With PET-OMat-S+D3(BJ) (machine-learned potential), we obtain for TeBiBr in P3m1 an average volume per atom of 34 A^3/atom.
With optB88-vdW, we obtain for Mo5HfGe2 in P-4m2 an average volume per atom of 16 A^3/atom.
Calculations on InGa3P3Sb in P3m1 with SOGGA yield an average volume per atom of 23 A^3/atom.
With PBEsol, we obtain for RhFeSi2 in P4/mmm an average volume per atom of 12 A^3/atom.
Calculations on ZnNiRhCa2 in Imm2 (at 6 GPa) with HISS yield an average volume per atom of 18 A^3/atom.
With LAK, we obtain for TlPtHfLi in F-43m an average volume per atom of 18 A^3/atom.
With HSE06+D3(BJ), we obtain for Zr2SSeTe2 in P3m1 (at 0.5 GPa) an average volume per atom of 25 A^3/atom.
Calculations on Ga5InN6 in P3m1 with GFN1-xTB (tight binding) yield an average volume per atom of 14 A^3/atom.
With r2SCAN, we obtain for LiMgVO4 in Cmcm an average volume per atom of 11 A^3/atom. Experiment gives it a volume of 10.80 Å³/atom (293 K, diffraction).
With r²SCAN+D3(BJ)-ATM, we obtain for TeCl in C2/m an average volume per atom of 30 A^3/atom.
Calculations on Ir7Ni in Fm-3m with MS0 yield an average volume per atom of 13 A^3/atom.
With PBEsol, we obtain for Al2Pt3La in P6/mmm an average volume per atom of 18 A^3/atom.